According to r2SCAN+rVV10+SOC, Ag8Ge (space group I4/mmm, no. 139) has a density of electronic states g(E) within roughly 0.2 eV on either side of the Fermi level of 0.235 states/eV per atom.
At the GGA-PBEsol level, ordered Sr0.5Ca0.5Sn0.75Ge0.25N (space group Pm, no. 6) shows a mean atomic volume of 18.8 A^3/atom.
At the r²SCAN level, BaYCu2Ga2 (space group P-3m1, no. 164) shows a ΔHf of -0.44 eV/atom.
According to GGA-PBEsol, BaFePtO6 (space group P-31c, no. 163) (ferromagnetic (0001) planes stacked antiferromagnetically) has a largest local magnetic moment (spin contribution) of 1.892 Bohr magnetons.
At the r²SCAN level, ordered CrSb0.25P1.75 (space group P1, no. 1) (at a pressure of 5 GPa) shows a density of electronic states g(E) within roughly 0.4 eV on either side of the Fermi level of 0.379 states/eV per atom.
According to PET-OMat-S (machine-learned potential), Nb6Si2BC (space group C2/m) has a lowest Γ-point phonon frequency excluding acoustic modes (imaginary reported as negative) of 134.9 1/cm.
At the r²SCAN level, CuGaSnSe4 (space group I-4, no. 82) ((001)-plane biaxial strain: +2%, cell clamped out of plane) shows a calculated minimum direct band gap of 0.774 eV.
When LiInGe (F-43m) is measured, a = 6.304 Å (MgAgAs type). At the GGA-PBEsol level, half-Heusler LiInGe shows a ρ of 5.190 g cm⁻³, a mean nearest-neighbour (NN) spacing of 2.723 Å, an a of 6.289 Å and an avg. NN distance at the Ge site (8 neighbors) of 2.723 Å.
At the MACE-MPA-0 (machine-learned potential) level, Al3P2Sb (space group Immm, no. 71) shows a mean atomic volume of 18.7 A^3/atom.
Measurements on unstrained TiCrP (P-62m) find a volume of 12.96 Å³/atom (diffraction). At the PET-OMat-S (machine-learned potential) level, TiCrP (space group P-62m, no. 189) (+1.6% (0001) biaxial strain) shows a mean atomic volume of 13.0 A^3/atom.
At the TPSS level, carbon dioxide (CO2) (space group Pnma, no. 62) (at a pressure of 4 GPa) shows a calculated energy band gap of 7.21 eV.
According to GGA-PBEsol, MgLiCuSiSTe3 (space group P1, no. 1) has an E_onset (α = 10 μm⁻¹) of 1.932 eV, a reflectance (589 nm) of 30.91 %, a real part of the complex refractive index at 589 nm of 3.353, an extinction coefficient k at 589 nm of 0.680, a real part of the complex refractive index at 193 nm of 1.746 and an extinction coefficient k at 193 nm of 2.227.
At the GGA-PBEsol level, TiNi3Ge2 (space group P63/mmc, no. 194) shows a ΔHf of -0.51 eV/atom.
According to GGA-PBEsol, HfCr3C2N2 (space group R-3m, no. 166) (remark: not the ground state; doubtful) has a magnetic moment per atom of 0.72 μB per atom.
At the LDA level, LaSnTe3 (space group P-31m, no. 162) (remark: doubtful) shows a hole eff. mass (directional harmonic avg.) of 0.503 m₀.
At the r²SCAN level, K2PbAs2 (space group Ibam, no. 72) shows a Hill-averaged shear modulus GH of 6.27 GPa, a Hill-averaged Young's modulus of 16.99 GPa, a Poisson's ratio (Hill) of 0.355, a vL (polycrystal) of 2.618 km s⁻¹ and an aggregate shear-wave velocity VS of 1.242 km s⁻¹.
When unstrained BeTe (F-43m) is measured, the band gap is 2.8 eV. According to GLLB-SC, beryllium telluride (BeTe) (space group F-43m, no. 216) (uniaxial [110] strain of +2.4%) has a calculated energy band gap of 2.90 eV.
According to GGA-PBEsol, Mg4NiRhPt2Sb4 (space group I222, no. 23) has a mean atomic volume of 19.5 A^3/atom.
At the GGA-PBEsol level, W3Au (space group Pm-3n) (+1.6% uniaxial strain along [111]) shows an E_strained − E_unstrained of 1.454 meV/atom and a uniaxial stress (tension positive) of 2.153 GPa.
According to PBEsol+DMFT, In3Ag2Co2Sb3 (space group P3m1, no. 156) (at a pressure of 2 GPa) has a maximum long-time d-shell magnetic moment in the paramagnetic phase of 0.163 Bohr magnetons, a largest instantaneous d-shell magnetic moment of 1.353 Bohr magnetons and a QP mass enhancement of 1.218.
When Ge (Fd-3m) is measured, the volume is 22.63 Å³/atom (298 K, diffraction). According to GFN1-xTB (tight binding), germanium (Ge) (space group Pm-3n, no. 223) has a mean atomic volume of 19.0 A^3/atom.
According to r²SCAN, TaMoRh8 (space group Cmmm, no. 65) (+1% (001) biaxial strain) has a density of electronic states g(E) within roughly 0.2 eV on either side of the Fermi level of 1.050 states/eV per atom, an E_strained − E_unstrained of 3.134 meV/atom and a ⟨σ∥⟩ (tension positive) of 3.411 GPa.
According to mBEEF, Pd6Se (space group R-3m, no. 166) (at the lattice parameters of Pd6Te) has a density of electronic states g(E) within roughly 0.2 eV on either side of the Fermi level of 0.754 states/eV per atom.
At the GGA-PBEsol level, ZrCu2Ni2In (space group P-4m2, no. 115) (remark: doubtful: the average over energy may be far from the value at the Fermi level itself, and can even change the other way) shows a density of electronic states g(E) within roughly 0.4 eV on either side of the Fermi level of 0.629 states/eV per atom.
According to HSE06, HfZrMoSe6 (space group P312, no. 149) has a calculated energy band gap of 0.00 eV.
According to r²SCAN, PrScSb (space group I4/mmm, no. 139) has a ΔHf of -1.16 eV/atom.
Experimentally, unstrained Au2Pb (Fd-3m) has a volume of 20.75 Å³/atom (diffraction). At the EAM (force field) level, Au2Pb (space group Fd-3m, no. 227) (-1.5% (001) biaxial strain) shows a mean atomic volume of 20.9 A^3/atom.
According to GGA-PBEsol, Cd2HgS2Te (space group I-4m2) (remark: doubtful: the gap is so narrow that the bands may be crossed or inverted) has a calculated minimum direct band gap of 0.094 eV.
According to TASK, HfSnS4 (space group P-3m1) has an average electron effective mass of 0.66 m₀.
According to PET-OMat-S (machine-learned potential), HfZrAl2N4 (space group R3m) has a bulk modulus B of 234 GPa.
According to GGA-PBEsol, Mg3ZnSe2Te2 (space group R3m) has a hole eff. mass (directional harmonic avg.) of 0.349 m₀, a Hill-averaged shear modulus GH of 16.12 GPa, a Hill-averaged Young's modulus of 43.20 GPa, a C11 of 71.69 GPa and a C12 of 34.00 GPa.
According to MACE-MPA-0 (machine-learned potential), Ag5Si (space group P-62m, no. 189) has a C44 of 19.23 GPa, a Poisson's ratio (Hill) of 0.395, a vL (polycrystal) of 3.442 km s⁻¹, an aggregate shear-wave velocity VS of 1.433 km s⁻¹ and a θD from the mean sound velocity of 186.2 K.